Compound	Symmetry	Theory	Calculated band gap [eV]	experiment
Zr2Be3O7	P-421m, No. 113	HSE06 hybrid DFT	5.4	-
ruthenium monosilicide (RuSi)	Pnma, No. 62	r2SCAN meta-GGA	0.0	RuSi (P213): band gap 0.26 eV (electrical transport)
GaFe2Sc	I4/mmm, No. 139	r2SCAN meta-GGA	0.0	-
MoIn6O12	R3, No. 146	HSE06 hybrid DFT	3.2	-